DFT results

CdPb2HgS3Se [Pm, #6] / r2SCAN (remark: without LO-TO splitting) / highest zone-center phonon frequency: 297 cm-1
Ga3NPSb [P3m1, #156], at a pressure of 2 GPa / HSE06 (remark: without LO-TO splitting) / highest zone-center phonon frequency: 597 cm-1
LuZrCu2Ga2 [P-6m2, #187] / PET-MAD-S 1.6 (machine-learned potential) (remark: without LO-TO splitting) / highest zone-center phonon frequency: 226 cm-1
cubic indium nitride, -3% (110) biaxial strain / SevenNet-l3i5 (machine-learned potential) (remark: without LO-TO splitting) / highest zone-center phonon frequency: 452 cm-1; vs lab value: InN (F-43m): highest zone-centre phonon 457 cm⁻¹ (film, Raman scattering)
SiO2 (silica) [Pna2_1, #33] / PBEsol (remark: without LO-TO splitting) / highest zone-center phonon frequency: 1184 cm-1; vs lab value: SiO2 (rutile (stishovite), P42/mnm): highest zone-centre phonon 967 cm⁻¹ (Raman scattering)
BaMgAl3 [I-4m2, #119], ε_[100] = +1%, uniaxial / PBEsol (remark: without LO-TO splitting) / highest zone-center phonon frequency: 322 cm-1
VMnGa [I4mm, #107], ε_[001] = -0.75%, uniaxial / r2SCAN (remark: without LO-TO splitting) / highest zone-center phonon frequency: 357 cm-1
ordered Mg0.75Zn0.25O [Pm, #6] / r2SCAN (remark: without LO-TO splitting) / highest zone-center phonon frequency: 567 cm-1
Fr2CuAgO4 [Amm2, #38], uniaxially strained by +3% along [100], zero transverse strain / PBEsol (remark: without LO-TO splitting) / highest zone-center phonon frequency: 602 cm-1
GeSnS2Se2 [Pm, #6], at the lattice parameters of HfSnS2Se2 / r2SCAN+rVV10 (remark: without LO-TO splitting) / highest zone-center phonon frequency: 320 cm-1
FeMn3B2 [Fmm2], +1% biaxial strain in the (001) plane / r2SCAN (remark: without LO-TO splitting) / highest zone-center phonon frequency: 630 cm-1
CdGa4P4Se [R3m, #160] / PBEsol (remark: without LO-TO splitting) / highest zone-center phonon frequency: 367 cm-1
Ca2Ag2SeTeF2 [P4mm, #99] / PBE0 (remark: without LO-TO splitting) / highest zone-center phonon frequency: 288 cm-1
Nb5Pt3 [Cmmm, #65] / HSE06 (remark: without LO-TO splitting) / highest zone-center phonon frequency: 243 cm-1
W2TiSiC4 [P3m1, #156], +1% (0001) biaxial strain / PET-MAD-S 1.6 (machine-learned potential) (remark: without LO-TO splitting) / highest zone-center phonon frequency: 765 cm-1
K2TeO4 (potassium tellurate) [I4/mmm, #139] / r2SCAN (remark: without LO-TO splitting) / highest zone-center phonon frequency: 728 cm-1
hexagonal Ac2O3 [P-3m1], at 8 GPa / PBEsol (remark: without LO-TO splitting) / highest zone-center phonon frequency: 436 cm-1
In3IrAu2 [P4/mmm, #123], at the lattice parameters of Mg3IrAu2 / r2SCAN (remark: without LO-TO splitting) / highest zone-center phonon frequency: 197 cm-1
high-temperature hexagonal barium aluminate, uniaxially strained by +1.5% along [1-100], zero transverse strain / rigid-ion Morse (force field) (remark: without LO-TO splitting) / highest zone-center phonon frequency: 903 cm-1
InP2O4Br [P4/mmm, #123] / HSE06 (remark: without LO-TO splitting) / highest zone-center phonon frequency: 641 cm-1
RuW3CN3 [P-6m2, #187] / PET-OMAD-S (machine-learned potential) (remark: without LO-TO splitting) / highest zone-center phonon frequency: 656 cm-1
Sr3SSe2 [P-3m1] / HISS (remark: without LO-TO splitting) / highest zone-center phonon frequency: 240 cm-1
RuIn3 [P4_2/mnm, #136], +2% (110) biaxial strain / PET-OMAD-S+D3(BJ) (machine-learned potential) (remark: without LO-TO splitting) / highest zone-center phonon frequency: 267 cm-1
LiTi2Ir3 [P4/mmm] / HISS (remark: without LO-TO splitting) / highest zone-center phonon frequency: 577 cm-1
LaPdAuZn [R3m, #160], at the lattice parameters of LaPdCuZn / r2SCAN (remark: without LO-TO splitting) / highest zone-center phonon frequency: 206 cm-1
Ag4Pd4Ge [I4/mmm, #139], at the lattice parameters of Cu4Ag4Ge / r2SCAN (remark: without LO-TO splitting) / highest zone-center phonon frequency: 212 cm-1
delta-Al3Ni2 [P-3m1, #164], applied [0001]–[11-20] shear of +0.75% / HSE06 (remark: without LO-TO splitting) / highest zone-center phonon frequency: 377 cm-1
Ti2SiC [P4/mmm, #123] / LDA (remark: without LO-TO splitting) / highest zone-center phonon frequency: 561 cm-1
Al2Sn4O11 [P-1, #2] / SevenNet-l3i5+D3(BJ) (machine-learned potential) (remark: without LO-TO splitting) / highest zone-center phonon frequency: 999 cm-1
CsWBr6 [R-3m], +3% biaxial strain in the (0001) plane / PBEsol (remark: without LO-TO splitting) / highest zone-center phonon frequency: 227 cm-1
Ga4B2As5Sb [P3m1, #156] / PBEsol (remark: without LO-TO splitting) / highest zone-center phonon frequency: 595 cm-1
Ti3RhAl3Sn2 [P-62m] / PET-OMat-S (machine-learned potential) (remark: without LO-TO splitting) / highest zone-center phonon frequency: 358 cm-1